Calculated properties

| Crystal | Space group | Functional | ΔH_f [eV/atom] | experiment |
|---|---|---|---|---|
| rock salt TaC | - | DFT (r2SCAN) | -0.68 | formation enthalpy -144.1 kJ/mol (compiled thermochemical value) |
| Mg₄RuO₅ | C2/m | DFT (r2SCAN) | -2.40 | - |
| RaHfN₂ | P4/nmm | r²SCAN+rVV10 | -1.53 | - |
| SrAg2O2 | I41/amd | DFT (r2SCAN) | -1.28 | - |
| Ti₃Cd₂C₂ | R3̄m | SCAN | -0.70 | - |
| Hf₂Ru₅Ga₂ | P3̄m1 | DFT (r2SCAN) | -0.49 | - |
| LaTeF | P63/mmc | r²SCAN+rVV10 | -3.09 | - |
| Ni₉As₈ | Fm3̄m | DFT-PBEsol | -0.24 | - |
| PdPtGa₂ | Fm3̄m | DFT (r2SCAN) | -0.56 | - |
| CoAl | P213 | DFT (r2SCAN) | -0.34 | CoAl (CsCl type, Pm-3m): formation enthalpy -26.4 kcal/mol |
| Li₂SnO₃ | C2/c | DFT (r2SCAN) | -2.06 | - |
| MoMn₇As₂ | P4mm | DFT (r2SCAN) | -0.12 | - |
| β-SrCN₂ | R3̄m | HSEsol | -0.91 | SrCN2 (phase not stated): formation enthalpy -72.5 kcal/mol (298 K) |
| BaAc₂O₄ | I4̄2d | DFT (r2SCAN) | -3.28 | - |
| LaAc₂V₂N₆ | I4/mmm | DFT (r2SCAN) | -1.46 | - |
| TaW3C4 | P63/mmc | DFT (r2SCAN) | -0.18 | - |
| Pd₂Be₉Zn | P4̄m2 | DFT (r2SCAN) | -0.32 | - |
| alpha-GeSe | Pnma | vdW-DF-cx | -0.24 | formation enthalpy -50.3 kJ/mol (298.15 K, fluorine combustion calorimetry) |
| Sn₂Nb₂O₇ | P1̄ | r²SCAN+rVV10 | -2.35 | - |
| CaScHf₂N₄ | R3̄m | DFT (r2SCAN) | -1.97 | - |
| Ti₃AlSnB₃ | P6̄m2 | DFT-PBEsol | -0.76 | - |
| CoBe₄Si | F4̄3m | DFT (r2SCAN) | -0.15 | - |
| AlZrNbO₆ | P321 | DFT (r2SCAN) | -3.27 | - |
| KTi₆O₄N₄ | P2₁/m | DFT (r2SCAN) | -2.44 | - |
| BeZn2Si3As6 | Pna21 | DFT (r2SCAN) | -0.27 | - |
| PrEr₃S₆ | P2₁/m | DFT (r2SCAN) | -2.42 | - |
| Ag15AuB16O32 | P1 | r²SCANh | -1.64 | - |
| TiTaC₂ | I4₁/amd | DFT (r2SCAN) | -0.91 | - |
| LiSbO3 | Pnna | r²SCAN+rVV10 | -1.90 | - |
| AgReO₃ | F4̄3m | DFT (r2SCAN) | -1.19 | - |
| Mg2ZnB30C6N24 | P-3 | DFT (r2SCAN) | -1.02 | - |
| Mg2Ir3Te6 | P-31m | DFT-PBEsol | -0.33 | - |